Calculated properties

According to PET-MAD-S 1.6 (machine-learned potential), the (10-11) surface of Ca2P [R-3m] (3.5 Å film) has a specific surface energy of 0.61 J m⁻².

At the MACE-MPA-0 (machine-learned potential) level, a neutral arsenic monovacancy in CuPt-ordered AsGa2Sb (vs. pure elements, 28 atoms/cell) shows an energy of formation of 1.98 eV.

According to PET-OMat-S (machine-learned potential), the (11-20) surface of wurtzite MgSe [P63mc] (6.3 Å film) has a specific surface energy of 0.43 J m⁻².

At the DFT (PBEsol) level, a neutral tungsten antisite on the molybdenum site in GeMoSi3W [#99] (24-site supercell) shows an avg. 1NN radial relaxation around the defect (+ outward, − inward) of 0.003 Å and a maximum displacement of a host atom from its unrelaxed position of 0.005 Å.

According to revPBE, the (100) surface of NaCuSe [P4/nmm] (10.1 Å film) (remark: doubtful: it includes the strain energy of another functional's geometry) has a specific surface energy of 0.26 J m⁻².

According to MACE-MPA-0 (machine-learned potential), neutral interstitial nitrogen in L12 Pt3Sc (32-site supercell, μ_Pt at the Pt-rich limit) has an energy of formation of 2.22 eV.

At the r2SCAN meta-GGA level, ilmenite nickel(II) titanate(0001) [#148] (9.0 Å thick film) (remark: not the ground state) shows a total magnetic moment per atom of 0.40 μB/atom.

According to DFT (PBEsol), Ge6Hf4Ni3Pt3Zr2 [#25] has a harmonic mean of the directional hole effective masses of 0.497 m_0 and an alloy formation enthalpy from the P-4m2 parent compounds Zr2NiPtGe2 and Hf2NiPtGe2 of -1.420 meV atom⁻¹.

At the DFT (PBE) level, a neutral C vacancy (site 3 of 3) in Ti8C5 [R-3m] (26-atom cell) shows a mean density of states in a window of roughly ±0.4 eV centred on EF of 0.568 states/eV per atom.

At the DFT-LDA level, the (100) surface of Mn2FeGe [Ama2] (4.2 Å film) shows a calculated electronic band gap of 0.00 eV.

According to vdW-DF-cx, cadmium sulphide [#194] (remark: doubtful: it includes the strain energy of another functional's geometry) has an enthalpy of formation of -0.57 eV per atom. In the lab, CdS (greenockite, P63mc) shows a formation enthalpy of -149.6 kJ/mol (298.15 K).

According to PET-OMat-S+D3(BJ) (machine-learned potential), a neutral indium antisite on the selenium site in In4SSeTe2 [#156] (vs. pure elements, 32 atoms/cell) has an energy of formation of 2.51 eV.

At the r²SCAN+rVV10 level, B4CoIr10Mg4Ni [#83] (remark: doubtful: it includes the strain energy of another functional's geometry) shows an alloy formation enthalpy from the P4/mbm parent compounds Mg2Ir5NiB2 and Mg2Ir5CoB2 of -3.644 meV atom⁻¹.

According to DFT (PBE), a neutral silicon antisite on the nickel site in CoNiSi2V2 [#115] (24-site supercell) has a mean density of states in a window of roughly ±0.4 eV centred on EF of 0.765 states/eV per atom, a degree of spin polarisation around EF of 1.15 %, a total magnetic moment per cell of 2.441 Bohr magnetons and a highest spin moment of any atom of 0.463 Bohr magnetons.

At the PET-OMat-S (machine-learned potential) level, NiPtSi [#216] shows a B0 of 183 GPa.

According to PBE0@PBE, Mo2S3Se [#8] has a calculated electronic band gap of 1.91 eV. Experiment gives Mo2S3Se (alloy, P63/mmc) an optical gap of 1.79 eV (1 layer, photoluminescence).

At the PET-OMAD-S (machine-learned potential) level, a neutral platinum monovacancy in AlMo6Pt [#200] (vs. pure elements, 32 atoms/cell) shows an energy of formation of 4.22 eV.

At the MACE-MPA-0 (machine-learned potential) level, AgAl6 [#12] shows a B0 of 83 GPa.

At the PET-OMat-S (machine-learned potential) level, Al3As6Ga2In [#1] shows an alloy formation enthalpy from the Imm2 parent compounds In2GaAs3 and Al2GaAs3 of 4.916 meV atom⁻¹.

According to DFT (PBE), substitutional tin in BC8 carbon (on 1 of 32 sublattice sites) has a calculated largest energy gap near the Fermi level of 1.652 eV and a calculated electronic gap between occupied and empty levels of 1.652 eV. In experiments on undoped C (diamond, Fd-3m), the band gap is 5.47 eV (300 K).

According to r2SCAN meta-GGA, iron at the aluminum position in AlIn3N4 [#215] (on 1 of 4 sublattice sites) has a total magnetic moment per cell of 5 Bohr magnetons and a highest spin moment of any atom of 3.618 Bohr magnetons.

According to LAK, neutral interstitial oxygen in ferroelectric lithium niobate [#161] (vs. pure elements, 40 atoms/cell) (remark: doubtful: it includes the strain energy of another functional's geometry) has an energy of formation of 2.05 eV.

According to DFT-LDA, Ge2N8Si3Zr [#6] has a harmonic mean of the directional hole effective masses of 1.204 m_0 and an alloy formation enthalpy from the Pm parent compounds Ge3Si3N8 and Zr3Si3N8 of 32.25 meV atom⁻¹.

According to DFT (PBE), C2Na2Pt(11-20) [#164] (6.8 Å thick film) has a CBM depth below vacuum of 3.58 eV.

At the DFT (PBEsol) level, hexagonal diamond silicon(0001) (slab thickness 9.5 Å, H-passivated) shows a CBM depth below vacuum of 3.82 eV.

According to PET-MAD-S 1.6 (machine-learned potential), AuCuSn2 [#164] has an atomic volume of 20.7 Å^3/atom.

According to HSE06 hybrid DFT, CaO6SrTi2(100) [#121] (10.8 Å thick film) has a calculated minimum direct band gap of 4.162 eV.

At the SevenNet-l3i5+D3(BJ) (machine-learned potential) level, Ge2O8SiSn [#71] shows a B0 of 209 GPa.

At the DFT (PBE) level, an ultrathin sheet of HfSSe [#156] (thickness 1 layer) (remark: doubtful: it includes the strain energy of another functional's geometry) shows an enthalpy of formation of -1.52 eV per atom.

According to r2SCAN meta-GGA, Hf4IrSi8Ti2Zr [#6] has a mean density of states in a window of roughly ±0.4 eV centred on EF of 0.401 states/eV per atom and an alloy formation enthalpy from the Pm parent compounds Hf4Ti3IrSi8 and Hf4Zr3IrSi8 of -0.611 meV atom⁻¹.

At the optB88-vdW level, the (11-20) surface of WC-type CrC [P-6m2] (8.0 Å film) (remark: doubtful: it includes the strain energy of another functional's geometry) shows a specific surface energy of 3.89 J m⁻².

At the DFT (PBE) level, a neutral oxygen monovacancy (next to 2 Hf) in HfO6Pb2Ti [#99] (30-site supercell) shows a calculated largest energy gap near the Fermi level of 1.127 eV and a calculated electronic gap between occupied and empty levels of 0.818 eV.